First-principles data

Experiment gives AlPO4 (P3221) a volume of 12.88 Å³/atom (298 K, diffraction).
Task: estimate the r2SCAN result for AlPO4 (P42/mmc).
Answer: volume 17.5 Å³ per atom

Task: estimate the r²SCAN+rVV10 result for Zr2Y2O4NI3 (P2_1/m).
Answer: volume 20.6 Å³ per atom

Q: What does r²SCAN+rVV10 give for InBiO3 (P2_1)?
A: The net magnetic moment is 0.00 μB per atom.

Q: What does HSE06 give for NaMn6O12P (I4_1/acd)?
A: The net magnetic moment is 1.20 μB per atom.

Q: What does r²SCAN+rVV10 give for CuInSn2SiN4 (P21)?
A: The net magnetic moment is 0.00 μB per atom.

Task: estimate the r2SCAN result for ZrSc4N2 (I4/mmm).
Answer: net magnetic moment 0.00 μB per atom

Task: estimate the r²SCAN+rVV10 result for MoSbS4 (P1).
Answer: calculated band gap 0.37 eV

Task: estimate the PBEsol result for ZnCo3C (Pm-3m).
Answer: net magnetic moment 0.20 μB per atom

Task: estimate the r2SCAN result for ZnNaP (P6_3/mmc).
Answer: volume 19.9 Å³ per atom

Q: What does r2SCAN give for VHfMgN3 (C2/m)?
A: The largest atomic moment is 1.34 μB, the magnetisation is 0.00 T, the size of the spin polarisation at Fermi level is 0.00 % and the lead of parallel spins over the best other order is -77.3 meV per magnetic atom.

Task: estimate the r2SCAN result for Sr2IrO5 (P21/c).
Answer: density 6.82 g/cm³, energy above competing phases -3 meV/atom and cohesive energy 5.19 eV/atom

Task: estimate the r²SCAN+U+rVV10 result for Ba4CdScRuMoO12 (Pmmn).
Answer: volume 13.9 Å³ per atom

Task: estimate the r²SCAN+rVV10 result for MoZrO5 (P2_1/c).
Answer: density 5.25 g/cm³, energy above competing phases 81 meV/atom and cohesive energy 6.50 eV/atom

Task: estimate the r²SCAN+rVV10 result for the (101) surface of Mo3Co4ZnGe4 (I-42m) (no spin).
Answer: surface energy 2.57 J/m²

Experimentally, TiSi (Pnma) has a band gap of 0 eV (metallic, no gap).
Task: estimate the PBEsol+DMFT at 600 K with a fixed double counting, paramagnetic result for B27 TiSi.
Answer: paramagnet's gap by DMFT 0.0 eV, mass enhancement by DMFT 1.15, electronic heat capacity coefficient γ by DMFT, per formula unit 1.4 mJ/(mol K²), instantaneous local moment by DMFT 1.64 μB and lasting local moment by DMFT 0.06 μB

Task: estimate the r²SCAN+rVV10 result for BeGeW2Te6 (P1).
Answer: formation energy -0.12 eV per atom

Task: estimate the r2SCAN result for MnCa2BaPHF4 (R3m).
Answer: formation energy -2.76 eV per atom

Q: What does r²SCAN+rVV10 give for NbCrYO7 (R3m)?
A: The calculated least direct gap is 2.47 eV.

Q: What does r2SCAN give for Ga3CrHf4N (P-31m)?
A: The largest atomic moment is 2.74 μB, the magnetisation is 0.00 T, the size of the spin polarisation at Fermi level is 0.00 % and the lead of parallel spins over the best other order is -15 meV per magnetic atom.

Task: estimate the r2SCAN result for Ti2ZrFe2Ra3Ge2N6 (P4/nmm).
Answer: volume 16.8 Å³ per atom

Q: What does r2SCAN give for In4Pb3O12 (R3)?
A: The formation energy is -1.41 eV per atom.

Task: estimate the r2SCAN result for AlCa3As3 (P6_3/m).
Answer: density 3.15 g/cm³, energy above competing phases 97 meV/atom and cohesive energy 3.81 eV/atom

Task: estimate the HSE06 result for CuCaSF (P4/nmm).
Answer: calculated band gap 2.90 eV

Task: estimate the r²SCANh result for Li8TiTc12N24 (P2).
Answer: net magnetic moment 0.00 μB per atom

Task: estimate the a model fitted to full electron-phonon transport (PBEsol, on bands fitted to HSE06's, with spin-orbit coupling) result for TeS2 (C2) (carriers: electrons).
Answer: best power factor with electrons, as a mean over directions, by a model fitted to full matrix elements 3.4 μW/(cm K²)

Task: estimate the r2SCAN result for Cd2CaCl6 (P-31m) (remark: without LO-TO splitting).
Answer: highest zone-center phonon frequency 257 cm⁻¹

Task: estimate the r2SCAN result for Hf3ZnC2 (P63/mmc).
Answer: volume 15.1 Å³ per atom

Task: estimate the HSE06 result for Be8MgP6 (P2/c).
Answer: calculated band gap 1.69 eV

Q: What does r2SCAN give for WVCoN4 (P3m1)?
A: The formation energy is -0.49 eV per atom.

Task: estimate the r²SCAN+U result for VFeO3 (C2).
Answer: bulk modulus 215 GPa

Q: What does r²SCAN+rVV10 give for CdOI2 (P-3)?
A: The density is 5.54 g/cm³, the energy above competing phases is 58 meV/atom and the cohesive energy is 2.40 eV/atom.

Q: What does r2SCAN give for Au2MnZr (F-43m)?
A: The formation energy is -0.33 eV per atom.